DFT results

Crystal, Symmetry, System, Method, Remark, Calculated band gap [eV], experiment
orthorhombic LaTaO4, -, uniaxially strained by +2% along [010], DFT-HSE06, -, 4.97, -
La2Al2Te, R-3m, -, DFT-r2SCAN, -, 0.00, -
Al2TeSSe, Cc, -, DFT-HSE06, -, 3.34, -
ZrO2, Pca21, +1% biaxial strain in the (010) plane, DFT-HSE06, -, 5.46, unstrained ZrO2 (phase not stated): band gap 5.8 eV
ScTiRuFe, F-43m, at the lattice parameters of ScZrRuFe, DFT-PBEsol, -, 0.00, -
Au2HgGeS2Se2, C2, -, r²SCAN0, -, 3.31, -
Zn2SnSiN4, I-4, -, DFT-HSE06, -, 2.79, -
RbK3Na4S4, I4mm, [100]–[001] shear strain: +3.6%, DFT-r2SCAN, -, 3.06, -
Ga3P2As, P3m1, -2.25% biaxial strain in the (0001) plane, PBE0@PBE, -, 2.41, -
Ga2BP3, Cmc21, uniaxially strained by -1.5% along [010], DFT-PBEsol, -, 0.91, -
In2SeBr2Cl2, Fmmm, -, B1WC, -, 2.09, -
Cs2Cu2Cl2IBr, Amm2, -, AM05, -, 1.75, -
Cu2SnTe3, Imm2, -0.8% (001) biaxial strain, DFT-HSE06, doubtful, 0.29, -
Fr2K2OBr2, I4/mmm, -, DFT-HSE06, -, 2.20, -
In2S3, C2/m, +3% biaxial strain in the (001) plane, LDA (VWN), -, 0.80, unstrained In2S3 (I41/amd): band gap 1.96 eV
CuAuCdGeS3Te, P1, pressurized to 1 GPa, DFT-HSE06, -, 0.95, -
Pb2Cd2S3Se, R-3m, -, DFT-HSE06, -, 1.18, -
Cd3SeTe2, P63mc, -, SOGGA, -, 0.30, -
ScNbO4, C2/m, -, DFT (LDA), -, 3.37, "ScNbO4 (P2/c): optical gap 4.8 eV (from a fit with excitons, not a Tauc plot, at room temperature, by diffuse reflectance, on a powder)"
LaLuY2O6, Pm, "uniaxial strain ∥ [100]: +1%, transverse dimensions constant", DFT-HSE06, -, 5.42, -
BaSrZn, P4/mmm, at the lattice parameters of BaCaZn, OFR2, -, 0.00, -
HfGeS4, I41/a, -, DFT-HSE06, -, 0.92, -
Tl3TaS4, I-43m, -, DFT-HSE06, -, 3.31, optical gap 2.6 eV (optical transmittance edge)
BaSrSeSO8, P3m1, -, DFT (LDA), -, 4.12, -